{"compound": "NiAs-type MoN", "space_group": "P63/mmc", "system": "+1% uniaxial strain along [0001], other dimensions held", "method": "GGA-PBEsol", "remark": "without LO-TO splitting", "ω_max(Γ) [cm^-1]": 565}
{"compound": "Ge2ZrTiO6", "space_group": "P4/mmm", "method": "SevenNet-0 (machine-learned potential)", "remark": "without LO-TO splitting", "ω_max(Γ) [cm^-1]": 794}
{"compound": "WZ aluminium arsenide", "system": "on the lattice of GaAs", "method": "RPBE", "remark": "without LO-TO splitting", "ω_max(Γ) [cm^-1]": 336, "expt.": "unstrained AlAs (zinc blende, F-43m): highest zone-centre phonon 363 cm⁻¹ (Raman)"}
{"compound": "Sn", "space_group": "P63/mmc", "method": "SevenNet-0 (machine-learned potential)", "remark": "without LO-TO splitting", "ω_max(Γ) [cm^-1]": 156, "expt.": "Sn (beta-Sn, body-centred tetragonal, I41/amd): highest zone-centre phonon 125.1 cm⁻¹ (300 K, Raman scattering)"}
{"compound": "SiGe", "space_group": "R-3m", "system": "-1% biaxial strain in the (11-20) plane", "method": "GFN1-xTB (tight binding)", "remark": "without LO-TO splitting", "ω_max(Γ) [cm^-1]": 405, "expt.": "Si0.5Ge0.5 (diamond-type random alloy, Fd-3m): highest zone-centre phonon 490 cm⁻¹ (film, 300 K, Raman scattering)"}
{"compound": "InBiF4", "space_group": "Cmmm", "method": "SevenNet-l3i5 (machine-learned potential)", "remark": "without LO-TO splitting", "ω_max(Γ) [cm^-1]": 420}
{"compound": "LaCl3", "space_group": "P63/m", "system": "on the lattice of LaBr3", "method": "GGA-PBE", "remark": "without LO-TO splitting", "ω_max(Γ) [cm^-1]": 210}
{"compound": "CaCd", "space_group": "Pm-3m", "system": "on the lattice of SrCd", "method": "r²SCAN", "remark": "without LO-TO splitting", "ω_max(Γ) [cm^-1]": 105}
{"compound": "CuPt-ordered InGaSb2", "space_group": "R3m", "system": "+2% biaxial strain in the (0001) plane", "method": "PET-OMat-S (machine-learned potential)", "remark": "without LO-TO splitting", "ω_max(Γ) [cm^-1]": 188}
{"compound": "HfPtS4", "space_group": "P2/m", "system": "+0.75% biaxial strain in the (100) plane", "method": "SevenNet-0+D3(BJ) (machine-learned potential)", "remark": "without LO-TO splitting", "ω_max(Γ) [cm^-1]": 338}
{"compound": "SnSi5", "space_group": "P3m1", "method": "GGA-PBEsol", "remark": "without LO-TO splitting", "ω_max(Γ) [cm^-1]": 482}
{"compound": "NiHg4", "space_group": "Im-3m", "system": "at 4.5 GPa", "method": "PET-OMat-S (machine-learned potential)", "remark": "without LO-TO splitting", "ω_max(Γ) [cm^-1]": 227}
{"compound": "Ga4P2AsSb", "space_group": "R3m", "method": "GFN1-xTB (tight binding)", "remark": "without LO-TO splitting", "ω_max(Γ) [cm^-1]": 329}
{"compound": "calcite-type scandium orthoborate", "method": "GGA-PBEsol", "remark": "without LO-TO splitting", "ω_max(Γ) [cm^-1]": 1220}
{"compound": "hcp elemental silver", "space_group": "P6_3/mmc", "system": "+2.4% biaxial strain in the (10-10) plane, other dimensions held", "method": "optB88-vdW", "remark": "without LO-TO splitting", "ω_max(Γ) [cm^-1]": 154}
{"compound": "Ti4PdPt3Sn4", "space_group": "P-43m", "method": "GGA-PBEsol", "remark": "without LO-TO splitting", "ω_max(Γ) [cm^-1]": 261}
{"compound": "GeSi3", "space_group": "R3m", "method": "PET-OMat-S (machine-learned potential)", "remark": "without LO-TO splitting", "ω_max(Γ) [cm^-1]": 485, "expt.": "Si0.75Ge0.25 (diamond-type random alloy, Fd-3m): highest zone-centre phonon 502 cm⁻¹ (film, 300 K, Raman scattering)"}
{"compound": "K4AlTaCl12", "space_group": "R-3m", "method": "MACE-MPA-0 (machine-learned potential)", "remark": "doubtful: it relaxed to a cell whose proportions differ from the given one's by over 8%; without LO-TO splitting", "ω_max(Γ) [cm^-1]": 362}
{"compound": "ScZn3Ag4", "space_group": "Im-3m", "method": "PET-OMat-S (machine-learned potential)", "remark": "without LO-TO splitting", "ω_max(Γ) [cm^-1]": 218}
{"compound": "HfZrS2Se2", "space_group": "P-3m1", "system": "+3% uniaxial strain along [1-100]", "method": "PBE+D3(BJ)", "remark": "without LO-TO splitting", "ω_max(Γ) [cm^-1]": 318}
{"compound": "3C-SiC", "space_group": "F-43m", "system": "+1.2% uniaxial strain along [001]", "method": "GFN1-xTB (tight binding)", "remark": "without LO-TO splitting", "ω_max(Γ) [cm^-1]": 684, "expt.": "unstrained SiC (3C (zinc blende), F-43m): highest zone-centre phonon 797.5 cm⁻¹ (292 K, FTIR reflectance)"}
{"compound": "ScCu2GaO4", "space_group": "P-3m1", "method": "GGA-PBE", "remark": "without LO-TO splitting", "ω_max(Γ) [cm^-1]": 713}
{"compound": "AlGa3P4", "space_group": "P-43m", "system": "-3% biaxial strain in the (001) plane", "method": "GFN1-xTB (tight binding)", "remark": "without LO-TO splitting", "ω_max(Γ) [cm^-1]": 389}
{"compound": "ZrTiO4 (zirconium titanate)", "space_group": "Pmma", "system": "-3% biaxial strain in the (001) plane", "method": "GGA-PBEsol", "remark": "without LO-TO splitting", "ω_max(Γ) [cm^-1]": 735, "expt.": "unstrained ZrTiO4 (alloy, Pbcn): highest zone-centre phonon 799 cm⁻¹ (Raman spectroscopy)"}